First-principles data

α-OPb / rev-vdW-DF2 / atomic volume 20.5 Å^3/atom; vs observed: volume = 19.64 Å³/atom (2 K, diffraction)
vacancy-ordered double perovskite Cl6Cs2Hf / GGA-PBEsol / incompressibility 14 GPa
Cr4MnFeB4 in P4/m / GGA-PBEsol / E_f -0.48 eV/atom
GePdPt3Si3 in Pm, monoclinic / PET-OMAD-S (machine-learned potential) / incompressibility 173 GPa
IrRh in Pmm2, orthorhombic / PET-OMat-S (machine-learned potential) / E_f -0.03 eV/atom
As3Ca5H in P63/mcm, hexagonal, +1% biaxial strain parallel to (0001) / GGA-PBE (remark: doubtful) / electron effective mass m* 0.96 m₀
BaO6SrTi2 in Imm2, orthorhombic / MACE-MPA-0 (machine-learned potential) / atomic volume 12.9 Å^3/atom
BIn3P4 in P-43m, cubic / LDA / mh* (harmonic average over directions) 0.450 m₀
Se2W, two-dimensional crystal / r²SCAN / work function φ 5.20 eV
hexagonal diamond Si in P63/mmc / LDA / atomic volume 19.9 Å^3/atom; vs observed: Si (Fd-3m): volume = 20.02 Å³/atom (diffraction)
SnGeSi2O8 in Pmmm, +2% biaxial strain in the (001) plane / PBE0@PBE / calculated lowest direct band-gap energy E_dir 4.222 eV
As2CoMnNa2 in P-4m2, tetragonal / MACE-MPA-0 (machine-learned potential) (remark: without LO-TO splitting) / highest phonon wavenumber at q = 0 (without LO–TO splitting) 223 1/cm
BiK2O6V in P4/mmm, tetragonal, at a pressure of 4 GPa / GGA-PBEsol / calculated electronic band gap 0.00 eV
MoTe4W in P-6m2, hexagonal, -2.25% biaxial strain parallel to (0001) / GGA-PBE / calculated lowest direct band-gap energy E_dir 1.071 eV
ScTaO4 in I41/a / GGA-PBE / calculated electronic band gap 3.75 eV
O3W in Pm-3m, cubic, +0.8% biaxial strain parallel to (110) / WC / atomic volume 14.0 Å^3/atom; vs observed: unstrained O3W (P21/c): volume = 13.22 Å³/atom (diffraction)